r²SCAN+rVV10 gives YRuO6Cl (Pc) a V/N of 15.1 Å3/atom.

r2SCAN meta-GGA gives Au2ScRuO6 (P1) a density ρ of 8.01 g/cm³, a formation energy ΔEcp relative to the most competing phases of 34 meV atom⁻¹, a cohesive energy per atom of 4.78 eV/atom and a Fermi-level density of states of 0.08 per eV per atom.

r2SCAN meta-GGA predicts that TiCu3Si3 (Cmcm) has a density ρ of 6.02 g/cm³, a formation energy ΔEcp relative to the most competing phases of 25 meV atom⁻¹, a cohesive energy per atom of 4.59 eV/atom and a Fermi-level density of states of 0.25 per eV per atom.

r²SCAN+rVV10 gives CrSeI(0 0 1) surface (Pmmn) a surface energy γ of 0.13 J/m2.

r2SCAN meta-GGA gives Hf2B2Bi (P-6m2) a V/N of 15.2 Å3/atom.

r²SCAN+rVV10 gives Ge2S3F2 (R3c) a formation energy per atom of -1.13 eV/atom.

r2SCAN meta-GGA predicts that Sc3MgSi (Cmce) (remark: the magnetic order is undecided) has a largest atom-resolved magnetic moment of 0.41 μ_B, a μ_0M_s of 0.15 T, a Fermi-level spin polarization magnitude of 18 % and a lowest energy among non-FM spin configurations, referenced to FM of 1 meV per magnetic atom.

PET-MAD, harmonic, on a structure that the potential relaxed and DFT didn't predicts that Sr2Mo2O5 (Cmcm) has a lowest Γ-point optical phonon frequency from a machine-learned potential (negative if imaginary) of 17 1/cm, a MLIP highest zone-center phonon frequency without the non-analytical correction of 631 1/cm, a MLIP-predicted frequency of the softest cell-doubling mode (negative for an unstable mode) of -67 1/cm, a most negative phonon frequency (MLIP, 0 if no imaginary modes) of -67 1/cm and a highest phonon wavenumber calculated with a machine-learning force field of 664 1/cm.

r2SCAN meta-GGA gives Ba2Sc2Te5 (C2/m) a V/N of 34.7 Å3/atom.

r2SCAN meta-GGA gives LuRu (Pm-3m) a V/N of 18.2 Å3/atom. In experiments on it, the volume is 18.45 Å³/atom (diffraction).

HSE06 hybrid DFT predicts that zirconium oxide sulfide (P-62m) has a calculated lowest direct bandgap of 1.32 eV.

r2SCAN meta-GGA predicts that LiY4Co3C4 (Fmmm) has a formation energy per atom of -0.30 eV/atom.

r2SCAN meta-GGA gives HgCd2(1 0 0) surface (I4/mmm) a surface energy γ of 0.48 J/m2.

r2SCAN meta-GGA predicts that Mn3AlAs3 (C2221) has a V/N of 21.1 Å3/atom.

HSE06 hybrid DFT gives NaSrMgBiTe (P4/nmm) a calculated electronic band gap of 1.40 eV.

HSE06 hybrid DFT predicts that HfB4O8 (Pnma) has a Young's modulus calculated with HSE06 of 332 GPa, a shear modulus (HSE06) of 132 GPa and a B0 of 233 GPa.